First-principles data

zincblende GaAs (space group F-43m), (1 1 0)-oriented surface, 16.3 Å thick film
functional: PBE0@PBE
computed smallest direct gap: 1.932 eV
experiment: bulk GaAs (F-43m): band gap = 1.42 eV (300 K, bulk)

GeSi2 (space group P-3m1), (11-20)-oriented surface, H-terminated 7.8 Å slab
functional: HSE06@PBE
computed smallest direct gap: 1.826 eV

pyrite-type SnO2, (0 0 1)-oriented surface, 10.2 Å thick film
functional: HSE03
computed smallest direct gap: 1.727 eV
experiment: bulk SnO2 (P42/mnm): band gap = 3.6 eV (bulk)

InGaSSe (space group P63mc)
functional: HSE06@PBE
computed smallest direct gap: 1.286 eV

Li3As (space group P6/mmm), (11-20)-oriented surface, 6.8 Å thick film
functional: GGA-PBEsol
computed smallest direct gap: 0.958 eV

Al5PAs4 (space group R3m)
functional: PBE+D3(BJ)
computed smallest direct gap: 1.946 eV

MgZn3O4 (space group P3m1), (11-20)-oriented surface, 8.1 Å thick film
functional: GGA-PBEsol
computed smallest direct gap: 1.677 eV
experiment: MgZn3O4 (alloy, P63mc): band gap = 3.83 eV (film, optical absorption)

InGa2Al2As5 (space group Cm), (010) surface, 4.1 Å film
functional: HSE
computed smallest direct gap: 2.395 eV

InAlAsSb (space group P3m1), (11-20)-oriented surface, 10.8 Å thick film
functional: HSE
computed smallest direct gap: 1.571 eV

AlNbAs2Br2 (space group Pm), two-dimensional crystal, 1-layer
functional: HSE06@PBE
computed smallest direct gap: 1.367 eV

CdTe, (110)-oriented film, film thickness ~9 Å
functional: HSE06@PBE
computed smallest direct gap: 2.154 eV

HfO2 (space group Pbca), (0 0 1)-oriented surface, 10.1 Å thick film
functional: vdW-DF-cx
computed smallest direct gap: 3.402 eV
experiment: bulk HfO2 (phase not stated): smallest direct gap = 5.9 eV

SiSe2 (space group I-42d), (110) surface, 8.5 Å film
functional: HSE06@PBE
computed smallest direct gap: 2.828 eV

Ga2AlAs3 (space group Imm2), (0 1 0)-oriented surface, 6.0 Å thick film
functional: LDA
computed smallest direct gap: 0.679 eV

rock-salt LiCl (space group Fm-3m), (001) surface, 12.7 Å film
functional: PBE+D3(BJ)
computed smallest direct gap: 6.541 eV
experiment: bulk LiCl (Fm-3m): band gap = 9.5 eV (approximate, exciton absorption not clearly separated, optical absorption)

SiSn (space group P63mc)
functional: HSE06@PBE
computed smallest direct gap: 0.626 eV

Li2HfN2 (space group P-3m1), (10-11)-oriented surface, 10.0 Å thick film
functional: optB88-vdW
computed smallest direct gap: 1.249 eV

MgCd2SeTe2 (space group P3m1), (11-20)-oriented surface, 4.5 Å thick film
functional: HSE06@PBE
computed smallest direct gap: 3.031 eV

NbS2Br2 (space group P-1), two-dimensional crystal, 1-layer
functional: LDA
computed smallest direct gap: 1.669 eV

zincblende AlAs, (1 1 0)-oriented surface, 4.0 Å thick film
functional: HSEsol
computed smallest direct gap: 2.902 eV
experiment: bulk AlAs (F-43m): smallest direct gap = 2.9 eV (300 K)

MgZnO2 (space group R-3m), (11-20)-oriented surface, 4.5 Å thick film
functional: GGA-PBE
computed smallest direct gap: 0.240 eV
experiment: MgZnO2 (alloy, P63mc): band gap = 4.5 eV (film)

Ga2AlAs2Sb (space group Pmn21), (100) surface, 8.2 Å film
functional: HSE06@PBE
computed smallest direct gap: 1.660 eV

BN (space group Fmm2), two-dimensional crystal, 1-layer
functional: HSE03
computed smallest direct gap: 5.841 eV
experiment: BN (hexagonal layered, P63/mmc): smallest direct gap = 6.36 eV (film, 300 K, photocurrent excitation spectroscopy)

WMoS2Te2 (space group Cm)
functional: r2SCAN+D3(BJ)
computed smallest direct gap: 1.250 eV